DFT results

Heusler ScCu2In (Fm-3m, No. 225); PBEsol; volume: 16 A^3/atom [observed: volume 16.09 Å³/atom (diffraction)]